Calculated properties

Mg3V2O8 [Cmce], [001] axis strained uniaxially by +2.4%
functional: r2SCAN meta-GGA
longest Mg–X distance (X = first-shell neighbor): 2.135 Å

ordered In0.5Al2.5P2Bi [P3m1]
functional: r2SCAN meta-GGA
enthalpy of formation: -0.33 eV per atom

NbWMo3 [Cmcm]
functional: DFT-LDA
remark: doubtful: it includes the strain energy of another functional's geometry
mixing energy relative to W2Mo3 and Nb2Mo3 in the I4/mmm structure: -15.36 meV/atom

Ta2V3CN4 [P3m1]
functional: GGA-PBEsol
density of states within about 0.2 eV of the Fermi energy: 0.416 states/eV per atom
G_Hill: 232.0 GPa
E_Hill: 567.0 GPa
elastic tensor component C11: 620.7 GPa
elastic tensor component C12: 198.5 GPa
elastic tensor component C13: 144.2 GPa

NaLi2MoF6 [R-3], [0001] axis strained uniaxially by -3%
functional: HSE06 hybrid DFT
frequency of the lowest Γ-point optical mode (negative values denote imaginary frequencies): 111.8 1/cm

SrNi2As2 [I4/mmm], biaxially strained by +3% in the (100) plane, cell otherwise fixed
functional: optB88-vdW
frequency of the lowest Γ-point optical mode (negative values denote imaginary frequencies): -84.88 1/cm

CuV2O6 [P-1], [001] axis strained uniaxially by -0.5%
functional: SCAN+rVV10
magnetic moment: 0.11 Bohr magnetons per atom

GaAl4N5 [I4/m]
functional: r2SCAN meta-GGA
frequency of the lowest Γ-point optical mode (negative values denote imaginary frequencies): 248.4 1/cm

NiCuSb2 [P-3m1], ε_biax = -1% in the (11-20) plane
functional: HSEsol
average volume per atom: 17.5 Å³ per atom
expt.: unstrained NiCuSb2 (P-3m1): volume 18.26 Å³/atom (diffraction)

ordered In0.8Ga0.2As0.6Sb0.4 [R3m], ε_biax = +1% in the (11-20) plane
functional: optB88-vdW
average volume per atom: 32.0 Å³ per atom

ordered Sr0.5Ca0.5AgGa [P-3m1]
functional: GGA-PBEsol
remark: without LO-TO splitting
highest phonon wavenumber at q = 0 (without LO–TO splitting): 197 1/cm

AgMgRhH6 [F-43m]
functional: GGA-PBEsol
theoretical band-gap energy: 1.80 eV

Zr3RuAl3Sn2 [P-62m]
functional: OFR2
density of states within about 0.2 eV of the Fermi energy: 0.598 states/eV per atom

KNaLiVS4 [I-4]
functional: r2SCAN meta-GGA
theoretical band-gap energy: 1.64 eV

ordered Cs2CdSn0.5Si0.5 [Amm2], lattice fixed to that of Cs4Zn2SnSi
functional: r2SCAN meta-GGA
remark: without LO-TO splitting
highest phonon wavenumber at q = 0 (without LO–TO splitting): 305 1/cm

Ba2Cu2In [Immm]
functional: HSE06 hybrid DFT
enthalpy of formation: -0.19 eV per atom